Simulation summary

## simple cubic Bi (Pm-3m)
PBE results
atomic volume: 35 Å3/atom
observed: Bi (R-3m): volume = 34.99 Å³/atom (4 K, diffraction)